| formula | symmetry | system | experimental value | method | cell volume per atom [Å3/atom] |
|---|---|---|---|---|---|
| Al3B5As8 | Cm | +1% biaxial strain in the (010) plane | - | PET-MAD-S 1.6 (machine-learned potential) | 18 |
| Ga2AlAs2Sb | Imm2, orthorhombic | - | - | r2SCAN meta-GGA | 25 |
| In5GaSb6 | P-4m2 | - | - | r2SCAN meta-GGA | 34 |
| hafnium tetrachloride | P2/c, monoclinic | - | volume = 27.35 Å³/atom (diffraction) | PBE+D3(BJ) | 27 |
| ordered InP0.5As0.5 | P3m1, trigonal | - | - | r2SCAN meta-GGA | 27 |
| lead strontium tin selenide PbSrSn2Se6 | Imm2, orthorhombic | - | - | DFT (PBEsol) | 28 |
| mercury zinc telluride Hg2ZnTe3 | C2, monoclinic | +2% biaxial strain in the (100) plane | - | DFT (PBEsol) | 29 |
| Ga4InP3As2 | Cm, monoclinic | - | - | GFN1-xTB (tight binding) | 23 |
| CaZnCl4 | P2/m | - | - | rVV10 | 24 |
| W2Mo2S7Se | P3m1, trigonal | -1% biaxial strain in the (0001) plane | - | PBE+D3(BJ) | 17 |
| zirconium titanium nitride Zr2TiN3 | P-3m1, trigonal | -1.5% biaxial strain in the (0001) plane | - | DFT (PBEsol) | 11 |
| NbMoS3Se | P3m1, trigonal | - | - | DFT-LDA | 18 |